Task: estimate the DFT (PBEsol) result for Mg2AlN2I (space group I-4m2).
Answer: calculated largest eigenvalue gap in the neighborhood of the Fermi level 1.815 eV and calculated occupied-unoccupied gap 1.815 eV

Task: estimate the DFT (PBEsol) result for substitutional As on the Se site (site 3 of 3) in W2Se3Te (space group P3m1) (8.33% As substitution).
Answer: calculated largest eigenvalue gap in the neighborhood of the Fermi level 0.351 eV and calculated occupied-unoccupied gap 0.000 eV

Q: What does HSE06+D3(BJ) give for AuBr (space group Fddd) (at a (110) biaxial strain of +2%)?
A: The calculated largest eigenvalue gap in the neighborhood of the Fermi level is 3.128 eV and the calculated occupied-unoccupied gap is 3.128 eV.

Q: What does DFT (PBE) give for DyBi2O4Cl (space group P4/mmm)?
A: The calculated largest eigenvalue gap in the neighborhood of the Fermi level is 0.914 eV and the calculated occupied-unoccupied gap is 0.123 eV.

Q: What does DFT (PBEsol) give for a neutral Sc-on-Si antisite in thortveitite (Sc2Si2O7) (space group C2/m) (cell size N_atoms = 33)?
A: The calculated largest eigenvalue gap in the neighborhood of the Fermi level is 4.452 eV and the calculated occupied-unoccupied gap is 0.000 eV.

Task: estimate the DFT (PBE) result for substitutional As on the Ge site (site 8 of 8) in SnSi7Ge8 (space group P1) (1-in-16 replacement).
Answer: calculated largest eigenvalue gap in the neighborhood of the Fermi level 0.256 eV and calculated occupied-unoccupied gap 0.000 eV

Q: What does hybrid DFT (HSE06) give for Ga substituting for Be in BeCdHgSe3 (space group P3m1) (1 in 4)?
A: The calculated largest eigenvalue gap in the neighborhood of the Fermi level is 0.206 eV and the calculated occupied-unoccupied gap is 0.000 eV.

Task: estimate the DFT-LDA result for PbFCl-type SrFCl.
Answer: calculated largest eigenvalue gap in the neighborhood of the Fermi level 5.635 eV and calculated occupied-unoccupied gap 5.635 eV

Task: estimate the HSE06@PBE result for Sn2GeSiO8 (space group Cmm2).
Answer: calculated largest eigenvalue gap in the neighborhood of the Fermi level 3.605 eV and calculated occupied-unoccupied gap 3.605 eV

In experiments on In0.5Ga0.5N (alloy, wurtzite, P63mc), the band gap is 1.75 eV (film, 295 K, optical absorption).
Q: What does PW91 give for a neutral Ga vacancy in InGaN2 (space group R3m) (28-atom cell)?
A: The calculated largest eigenvalue gap in the neighborhood of the Fermi level is 0.292 eV and the calculated occupied-unoccupied gap is 0.047 eV.

Task: estimate the PBE0@PBE result for HfSSe (space group P2/m).
Answer: calculated largest eigenvalue gap in the neighborhood of the Fermi level 1.827 eV and calculated occupied-unoccupied gap 1.827 eV

Task: estimate the DFT (PBEsol) result for a neutral F vacancy defect in HfZrN2F2 (space group P-4m2) (cell size N_atoms = 24).
Answer: calculated largest eigenvalue gap in the neighborhood of the Fermi level 2.284 eV and calculated occupied-unoccupied gap 0.283 eV